ordered Sn₀.₁₂₅Si₀.₃₇₅Ge₀.₅ (P3m1), point defect Ga_{Sn}, 1 in 4
functional: PBE
unit-cell edge length a: 4.024 angstrom
cell parameter along the c axis: 13.39 angstrom
mean distance between the dopant and its 4 nearest neighbours: 2.457 angstrom
per-atom volume change ΔV/V0: -1.626 %

GaCaGeH (112̄0) (P3m1), 6.2 Å film
functional: LAK
calculated energy band gap: 0.57 eV

TiHfCN (P4/mmm), Zr substituting for Hf, under +0.5% of biaxial strain in the (001) plane (on the ordered crystal's own axes), 25% Zr
functional: PBE
D(E) averaged from about 0.4 eV below to about 0.4 eV above EF: 0.289 states/eV per atom

HfZrS4 (C2/m), sheet, 1 layer
functional: r2SCAN+D3(BJ)
E_vac − E_VBM: 6.74 eV

VSiC₂ (R3m)
functional: PBEsol
softest optical mode frequency at q = 0 (negative if unstable): 167.2 cm⁻¹

H4MnO2Br2 (C2/m)
functional: LDA
remark: not the ground state; doubtful: it includes the strain energy of another functional's geometry
formation enthalpy: -1.24 eV atom⁻¹

CdTeMoO₆ (P4̄2₁m)
functional: r2SCAN+D3(BJ)
volume per atom: 13.9 Å³/atom
experimental value: volume = 14.05 Å³/atom (diffraction)

beta-antimony(III) oxide (001), 8.1 Å film
functional: PBEsol
mean NN distance: 2.005 angstrom
film thickness measured between the outermost atomic centers: 7.984 angstrom
shortest interatomic distance: 1.965 angstrom

NaRb₆Cs₅O₁₂ (Pmm2)
functional: MACE-MPA-0 (machine-learned potential)
formation enthalpy: -1.11 eV atom⁻¹

PZT 50/50 (Amm2)
functional: PBE
remark: doubtful
electron effective mass m*: 0.34 m_0

Cu₄TiZrHf₂Si₈ (I4mm)
functional: PBEsol
calculated energy band gap: 0.00 eV

ZrNi4As2 (P42/mnm)
functional: PBEsol
D(E) averaged from about 0.4 eV below to about 0.4 eV above EF: 0.719 states/eV per atom